When GaP0.75As0.25 (alloy, F-43m) is measured, the band gap is 2.12 eV (300 K, indirect, single-crystal epitaxial film, optical measurement). When ordered GaP0.75As0.25 (No. 38) is calculated with GW (G₀W₀@PBE), the theoretical electronic band gap is 1.87 eV.
Experiment gives TiFe (Pm-3m) a volume of 13.18 Å³/atom (diffraction). We ran DFT-PBE on TiFe (No. 221) and found that its volume per atom is 12.8 Å³/atom.
When AgCu7O4 (No. 12) is calculated with DFT-r2SCAN, the theoretical E_g (direct) is 0.728 eV.
We ran MACE-MPA-0 (machine-learned potential) on Hf5NbC2N4 (P-3m1) (remark: without LO-TO splitting) and found that its top zone-centre optical mode is 571 1/cm.
We ran PET-OMat-S (machine-learned potential) on Fe2CoNi (No. 99) (+1.5% uniaxial strain along [110]) and found that its strain energy per atom is 1.864 meV/atom and its uniaxial stress (+ tensile, − compressive) is 3.536 GPa.
When ZrNbW2N4 (No. 25) (-1.5% biaxial strain in the (001) plane) is calculated with DFT-r2SCAN, the DOS within ~0.2 eV of E_F is 0.234 states/eV per atom and the ⟨σ_∥⟩ (tension positive) is -10.57 GPa.
When Pb2RuNbO6 (P4/mmm) is calculated with DFT (LDA), the net spin moment is 0.05 μ_B/atom.
When ordered PdGe0.25Si0.75 (No. 6) (+3.6% biaxial strain in the (001) plane, other dimensions held) is calculated with DFT-PBE, the DOS within ~0.2 eV of E_F is 0.266 states/eV per atom, the strain energy per atom is 34.22 meV/atom and the ⟨σ_∥⟩ (tension positive) is 8.971 GPa.
When Ti3Nb3Al2C4 (No. 164) (+3% biaxial strain in the (10-10) plane, other dimensions held) is calculated with DFT-PBE, the DOS within ~0.4 eV of E_F is 0.346 states/eV per atom, the strain energy per atom is 28.08 meV/atom and the ⟨σ_∥⟩ (tension positive) is 11.17 GPa.
Experiment gives Ge2Sb2Te5 (layered tetradymite-like, P-3m1) a formation enthalpy of -96.16 kJ/mol (298 K, silver-saturated, extrapolated from 455-505 K, EMF of galvanic cells). When Ge2Sb2Te5 (No. 8) is calculated with DFT-r2SCAN, the E_form is -0.04 eV atom⁻¹.
When HfZrCN (No. 123) is calculated with PET-MAD-S 1.6 (machine-learned potential) (remark: without LO-TO splitting), the top zone-centre optical mode is 497 1/cm.
When InNaS (No. 123) is calculated with DFT-PBEsol, the DOS within ~0.2 eV of E_F is 0.327 states/eV per atom and the average Fermi velocity is 6.153 10⁵ m/s.
We ran DFT-PBEsol on Sc2ZnSnO6 (No. 187) and found that its volume per atom is 12.0 Å³/atom.
When wurtzite Si0.5Ge0.5 (No. 186) is calculated with DFT-r2SCAN, the lowest optical phonon frequency at Γ (imaginary shown as negative) is 78.97 1/cm.
We ran DFT-PBEsol on ordered Sn0.5Ge0.5O2 (No. 65) (+1.5% shear strain between [100] and [001]) and found that its lowest optical phonon frequency at Γ (imaginary shown as negative) is 114.2 1/cm.
When TiInO3 (No. 161) is calculated with r²SCAN+rVV10, the theoretical electronic band gap is 0.00 eV.
When InGaPBi (Pmm2) is calculated with DFT-PBE, the E_form is -0.05 eV atom⁻¹.
We ran MACE-MPA-0 (machine-learned potential) on CuZn6O7 (No. 44) and found that its lowest optical phonon frequency at Γ (imaginary shown as negative) is 47.08 1/cm.
We ran RPBE on HfNbCN (No. 160) (-1.5% uniaxial strain along [0001]) and found that its DOS within ~0.2 eV of E_F is 0.345 states/eV per atom, its average Fermi velocity is 6.456 10⁵ m/s, its strain energy per atom is 3.240 meV/atom and its uniaxial stress (+ tensile, − compressive) is -5.645 GPa.
When MgF2 (No. 152) is calculated with DFT-PBEsol (remark: doubtful), the lowest optical phonon frequency at Γ (imaginary shown as negative) is 41.68 1/cm.
When LiBiGe2P4 (I-4) is calculated with DFT-PBE, the theoretical electronic band gap is 0.00 eV.
When InVTe4 (No. 10) is calculated with PBE+D3(BJ), the volume per atom is 27.1 Å³/atom.
When ZnPbSe2 (No. 99) (at 2 GPa) is calculated with r²SCAN+rVV10, the theoretical electronic band gap is 0.00 eV.
When wurtzite AlAs (-3% biaxial strain in the (10-10) plane) is calculated with GFN1-xTB (tight binding), the lowest optical phonon frequency at Γ (imaginary shown as negative) is 16.49 1/cm.